Computed values

We ran DFT (PBEsol) on Li2CN2 [I4/mmm, tetragonal] (P = 6 GPa) and found that its lattice constant a is 3.473 Å, its lattice constant c is 8.687 Å, its density is 1.708 g/cm³, its mean distance to the nearest neighbour is 1.527 Å, its shortest distance from N to its first shell of neighbours is 1.228 Å and its longest distance from N to its first shell of neighbours is 1.228 Å. Experimentally, Li2CN2 (tetragonal, I4/mmm) at ambient pressure has a = 3.69, c = 8.67 Å and a density of 1.51 g/cm³. We ran DFT (r2SCAN) on rock-salt NbC [Fm-3m] and found that its volume is 11.3 Å³ per atom. In the lab, NbC (Fm-3m) shows a volume of 11.16 Å³/atom (diffraction).